First-principles data

PtAuNiGa [P4/nmm], 1 + 1 superlattice | HSE06 hybrid DFT (remark: doubtful: it includes the strain energy of another functional's geometry) | energy of formation: -0.32 eV/atom
tetragonal yttrium disilicide | HSE06 hybrid DFT | volume: 19.1 Å³/atom; vs observed: YSi2 (P6/mmm): volume 17.71 Å³/atom (diffraction)
MgHfNbC [P2/m], 1 + 1 superlattice | r2SCAN+SOC | energy of formation: -0.45 eV/atom
TaNb3Ni4 [I4mm] | GGA-PBEsol | energy of formation: -0.18 eV/atom
2H-AgGaO2 [P63/mmc] | PBEsol+D3 | volume: 11.9 Å³/atom; vs observed: AgGaO2 (Pna21): volume 13.59 Å³/atom (293 K, diffraction)
indium monobismuthide (InBi) [P4/nmm] | rev-vdW-DF2 | density of states within about 0.4 eV of the Fermi level: 0.356 states/eV per atom
SrCaMo2O8 [I-4], 1 + 1 superlattice | BLYP | mean electron mass: 2.67 m_e
Ba2FeRuO6 [Fm-3m] | LAK | largest spin moment on one atom: 4.085 μB
LaPdAl2 [Cmcm] | PET-MAD-S 1.6 (machine-learned potential) | energy of formation: -0.80 eV/atom
ZnCdSb2P2 [Pm], 2 + 2 superlattice | DFT-LDA | density of states within about 0.4 eV of the Fermi level: 0.329 states/eV per atom
Zr2Ir4SnSi [C2/m], 2 + 2 superlattice | r2SCAN meta-GGA | calculated band gap: 0.00 eV
TaNbMo2C2 [P3m1] | DFT-LDA (remark: doubtful: it includes the strain energy of another functional's geometry) | energy of formation: -0.38 eV/atom
Ta2RhCu5 [Amm2] | DFT-LDA | density of states within about 0.4 eV of the Fermi level: 0.729 states/eV per atom
YCu3AsP [P3m1], 1 + 1 superlattice | r2SCAN meta-GGA | energy of formation: -0.61 eV/atom
LaCuInGa2 [Imm2] | GGA-PBEsol | energy of formation: -0.51 eV/atom
lautite (CuAsS) [Pnma] | AM05 | density of states within about 0.4 eV of the Fermi level: 0.075 states/eV per atom
Zr2Al [Cmcm] | HSE06 hybrid DFT | calculated band gap: 0.00 eV; vs observed: Zr2Al (phase not stated): band gap 0 eV (metallic, no gap)
V2CrAl [P42/mmc] | r2SCAN meta-GGA | volume: 13.0 Å³/atom
MgTaAu2 [P4/mmm] | GGA-PBEsol | volume: 17.1 Å³/atom
LaPtGe2 [Cmcm] | GGA-PBEsol | volume: 20.7 Å³/atom
AlB2-type TaB2 [P6/mmm] | GGA-PBEsol | volume: 9.0 Å³/atom; vs observed: volume 8.81 Å³/atom (diffraction)
RbKO2 [Aem2], 1 + 1 superlattice | r2SCAN meta-GGA | density: 3.178 g/cm³ | mean distance to the nearest neighbour: 2.131 Å | lattice constant a: 6.632 Å | lattice constant b: 6.908 Å | lattice constant c: 7.144 Å | mean distance from K to its 6 nearest neighbours: 2.713 Å
2H-AuAlO2 [P63/mmc] | GGA-PBEsol | density of states within about 0.4 eV of the Fermi level: 0.327 states/eV per atom
GeSb2Se4, nanosheet | DFT-LDA (remark: doubtful) | electron affinity: 5.74 eV
Mg2Ga2S5, nanosheet | HSE06+D3 | electron affinity: 3.51 eV
HfNbSeSTe2 [P3m1], 2 + 2 superlattice | r2SCAN+rVV10 | density: 6.931 g/cm³ | mean distance to the nearest neighbour: 2.662 Å | lattice constant a: 3.690 Å | lattice constant c: 25.92 Å | mean distance from S to its 3 nearest neighbours: 2.516 Å | mean distance from Se to its 3 nearest neighbours: 2.627 Å
Ni4GeSi [P4/mmm] | MS2 (remark: doubtful: it includes the strain energy of another functional's geometry) | energy of formation: -0.20 eV/atom
Ga2PSb [C2/m] | GGA-PBEsol | lattice constant a: 6.357 Å | lattice constant b: 3.665 Å | lattice constant c: 7.096 Å | density: 6.155 g/cm³ | mean distance to the nearest neighbour: 2.621 Å | β of the conventional cell: 107.5 °
W6SnPb [Pm-3], 1 + 1 superlattice | PET-OMAD-S (machine-learned potential) | bulk modulus: 243 GPa
Ti6MoFe [Pm-3] | LAK (remark: doubtful: it includes the strain energy of another functional's geometry) | energy of formation: 0.28 eV/atom
MgPt2In [P4/mmm] | GGA-PBEsol | energy of formation: -0.67 eV/atom
CoSi [Pmmn] | PBEsol+DMFT | largest lasting moment of a d shell in the paramagnet: 0.227 μB | largest instantaneous moment of a d shell: 1.344 μB | mass enhancement of the quasiparticles: 1.464